Simulation summary

O7 Se1 Zn4 (space group F-43m, cubic), on the lattice of Zn4TeO7 by LDA => longitudinal speed of sound in a polycrystal 5.752 km/s, transverse speed of sound in a polycrystal 2.805 km/s, elastic Debye temperature 401.3 K
C15 HfNi2 (space group Fd-3m) by PET-OMat-S (machine-learned potential) => longitudinal speed of sound in a polycrystal 4.725 km/s, transverse speed of sound in a polycrystal 2.418 km/s, elastic Debye temperature 337.0 K
wurtzite AlN (space group P63mc) by PBE => longitudinal speed of sound in a polycrystal 10.55 km/s, transverse speed of sound in a polycrystal 6.158 km/s, elastic Debye temperature 924.8 K; vs expt.: longitudinal speed of sound 10.72 km/s (ceramic, hot pressed, 1% porosity), transverse speed of sound 6.396 km/s (single crystal, average of measured single-crystal elastic constants), Debye temperature 950 K (hexagonal, from elastic constants, from polycrystalline elastic constants)
C4 Hf1 Ta3 (space group Pm-3m, cubic), on the lattice of Ta3NbC4 by PET-OMat-S (machine-learned potential) => longitudinal speed of sound in a polycrystal 6.370 km/s, transverse speed of sound in a polycrystal 3.695 km/s, elastic Debye temperature 544.4 K
Co1 Cu1 (space group P-6m2, hexagonal) by PBEsol => longitudinal speed of sound in a polycrystal 5.566 km/s, transverse speed of sound in a polycrystal 2.788 km/s, elastic Debye temperature 419.9 K
cubic CsPbBr3 (space group Pm-3m) by CHGNet 0.3.0 (machine-learned potential) => longitudinal speed of sound in a polycrystal 2.282 km/s, transverse speed of sound in a polycrystal 0.859 km/s, elastic Debye temperature 82.35 K
Al1 Co1 Mn1 Zr1 (space group F-43m, cubic) by SevenNet-0 (machine-learned potential) => longitudinal speed of sound in a polycrystal 5.076 km/s, transverse speed of sound in a polycrystal 2.091 km/s, elastic Debye temperature 290.1 K
Cu (space group Fm-3m, cubic) by GFN1-xTB (tight binding) => longitudinal speed of sound in a polycrystal 3.578 km/s, transverse speed of sound in a polycrystal 1.563 km/s, elastic Debye temperature 218.2 K; vs expt.: longitudinal speed of sound 4.76 km/s (fcc), transverse speed of sound 2.27 km/s (approximate), Debye temperature 315 K (3-layer polytype, calorimetric, Debye curve fitted where Cm = half of 3R)
NaCl-type BaSe by PET-OMAD-S (machine-learned potential) => longitudinal speed of sound in a polycrystal 3.617 km/s, transverse speed of sound in a polycrystal 2.012 km/s, elastic Debye temperature 203.3 K
Ba1 La1 O6 Zr2 (space group Fm-3m, cubic) by r²SCAN => longitudinal speed of sound in a polycrystal 6.225 km/s, transverse speed of sound in a polycrystal 2.999 km/s, elastic Debye temperature 410.6 K
Ca1 O3 Ti1 (space group Pm-3m, cubic), on the lattice of PbTiO3 by MACE-MPA-0 (machine-learned potential) => longitudinal speed of sound in a polycrystal 8.308 km/s, transverse speed of sound in a polycrystal 4.834 km/s, elastic Debye temperature 686.9 K; vs expt.: Ca1 O3 Ti1 (perovskite, Pnma): transverse speed of sound 5.07 km/s (isotropic aggregate); unstrained Ca1 O3 Ti1 (Pnma): Debye temperature 750 K (calorimetric, from low-temperature heat capacity); unstrained Ca1 O3 Ti1 (orthorhombic, Pnma): longitudinal speed of sound 8.84 km/s (polycrystal)
ordered Ga0.25Sc0.75N (space group P-43m, cubic) by SevenNet-l3i5 (machine-learned potential) => longitudinal speed of sound in a polycrystal 7.408 km/s, transverse speed of sound in a polycrystal 3.526 km/s, elastic Debye temperature 490.4 K